DFT results

crystal & space group & system & method & remark & result & experiment \\
\hline
Tl2Cu2HfSe4 & No. 12 & - & mBEEF & - & calculated lowest direct bandgap 0.458 eV & - \\
Pb5STe4 & No. 166 & (11-20) biaxial strain, ε = +0.75% & PBEsol & - & calculated lowest direct bandgap 0.566 eV & - \\
AuCl3 & No. 14 & under 2 GPa & mBJ & - & calculated lowest direct bandgap 1.891 eV & - \\
CsKTeSe & P3m1 & - & LDA & - & calculated lowest direct bandgap 0.914 eV & - \\
CoTeBr & No. 156 & lattice parameters set to RhTeBr values & HSE06 & - & calculated lowest direct bandgap 1.978 eV & - \\
Pb3HgS4 & No. 1 & - & MS-PBEl & - & calculated lowest direct bandgap 0.963 eV & - \\
LaSc3As4Se4 & No. 6 & - & M08-SO & - & calculated lowest direct bandgap 2.910 eV & - \\
Cd3HgSe4 & No. 25 & - & GW (G0W0 from HSE06) & - & calculated lowest direct bandgap 1.042 eV & - \\
ZnSnO3 & R-3c & - & LDA & - & calculated lowest direct bandgap 1.315 eV & ZnSnO3 (R-3): optical gap 3.7 eV (at an unstated temperature, by optical absorption) \\
Rb2AsGeH & No. 11 & - & sX-LDA & - & calculated lowest direct bandgap 0.523 eV & - \\
Cd6BeS3Te4 & No. 160 & under 8 GPa & PBEsol & doubtful: the gap is so narrow that the bands may be crossed or inverted & calculated lowest direct bandgap 0.058 eV & - \\
Hg2Cd4S3Se3 & No. 156 & lattice parameters set to Hg2Zn4S3Se3 values & r2SCANh & - & calculated lowest direct bandgap 1.216 eV & - \\
Rb2MgCl2Br2 & No. 139 & - & DD-r2SCANH & - & calculated lowest direct bandgap 7.604 eV & - \\
In2Te3 & Cmc21 & - & HSE12 & - & calculated lowest direct bandgap 1.212 eV & In2Te3 (F-43m): smallest direct gap 1.14 eV (298 K) \\
Ge2H6O2S & No. 63 & - & HSE06+D3 & - & calculated lowest direct bandgap 4.346 eV; direction-averaged hole mass mh (harmonic mean) 1.540 m_0 & - \\
In3Ga2AlP6 & No. 6 & sheared by +6.75% between the [010] and [100] axes & WC+SOC & - & calculated lowest direct bandgap 0.822 eV & - \\